compound; space group; system; method; V/N [Å3/atom]; expt.
Bi2Ca3Ba2O2; P-4m2, #115; -; WC; 28.0; -
L12 Rh3Zr; Pm-3m, #221; +1.2% biaxial strain in the (111) plane; HSE03; 15.3; unstrained Rh3Zr (Pm-3m): volume 14.68 Å³/atom (diffraction)